Computed values

## MgZn (space group Pm$\bar{3}$m)
r²SCAN results
average volume per atom: 17.4 Å³/atom

## LiCN (lithium cyanide) (space group Pnma)
r2SCAN+rVV10 results
average volume per atom: 15.5 Å³/atom
experimental value: volume = 17.69 Å³/atom (diffraction)

## Cd$_2$GeS$_4$ (space group I$\bar{4}$2m)
HSE06+D3 results
average volume per atom: 24.1 Å³/atom

## tetragonal lead titanate
r²SCAN results
average volume per atom: 13.2 Å³/atom
experimental value: volume = 12.62 Å³/atom (298 K, diffraction)

## Rb2KYF6 (space group P21/c)
r²SCAN results
average volume per atom: 19.8 Å³/atom

## CsRu2P2 (space group I4/mmm)
PBE results
average volume per atom: 23.3 Å³/atom

## CaBe$_2$N$_2$ (space group I4/mcm)
r²SCAN results
average volume per atom: 10.5 Å³/atom
experimental value: volume = 10.64 Å³/atom (diffraction)

## TaSiAs (space group P4/nmm)
r²SCAN results
average volume per atom: 16.1 Å³/atom
experimental value: volume = 16.03 Å³/atom (diffraction)

## Li$_2$SrCaH$_6$ (space group Fm$\bar{3}$m)
r²SCAN results
average volume per atom: 10.2 Å³/atom

## Na$_2$Sn$_2$Se$_3$ (space group P$\bar{3}$m1)
r2SCAN+rVV10 results
average volume per atom: 26.5 Å³/atom

## CaAcNi$_4$ (space group F$\bar{4}$3m)
r²SCAN results
average volume per atom: 16.2 Å³/atom

## NaCl-type cesium hydride
r2SCAN+rVV10 results
average volume per atom: 31.1 Å³/atom
experimental value: volume = 32.40 Å³/atom (diffraction)